Calculations on monoclinic HfSn3O8 (No. 3) (at a pressure of 12 GPa) with DFT-PBEsol yield a mean atomic volume of 11 Å3/atom. Calculations on rhombohedral MgHg2Be2Te5 (No. 160) (at a pressure of 4 GPa) with DFT (r2SCAN) yield a mean atomic volume of 28 Å3/atom. Calculations on hexagonal VW3S2Se6 (No. 187) with rev-vdW-DF2 yield a mean atomic volume of 20 Å3/atom. With rev-vdW-DF2, we obtain for orthorhombic AlGaS2Se (No. 36) ((010) in-plane biaxial strain of -1.6%) a mean atomic volume of 20 Å3/atom. With DFT (r2SCAN), we obtain for CaZnPH (P63mc) a mean atomic volume of 17 Å3/atom. With DFT (r2SCAN), we obtain for monoclinic Ca2AgSbS4 (No. 10) a mean atomic volume of 22 Å3/atom. Calculations on rhombohedral PdNi5Te6Se2 (No. 160) (at a pressure of 0.5 GPa) with PET-OMat-S (machine-learned potential) yield a mean atomic volume of 21 Å3/atom. With PET-MAD-S 1.6 (machine-learned potential), we obtain for Sc6Zn5In (Cmmm) a mean atomic volume of 19 Å3/atom. When unstrained Ag (Fm-3m) is measured, the volume is 16.87 Å³/atom (diffraction). With DFT (r2SCAN), we obtain for fcc elemental silver ((111) in-plane biaxial strain of -0.75%) (remark: doubtful: the k-mesh, or the interpolation on it, may be too coarse) a mean atomic volume of 17 Å3/atom. Calculations on orthorhombic MoReS4 (No. 59) with HSE06+D3(BJ) yield a mean atomic volume of 16 Å3/atom. Calculations on tetragonal CoPtPdSi3 (No. 99) (at a pressure of 15 GPa) with DFT (r2SCAN) yield a mean atomic volume of 12 Å3/atom. With DFT (LDA), we obtain for rhombohedral CsCuTlBi (No. 160) a mean atomic volume of 32 Å3/atom.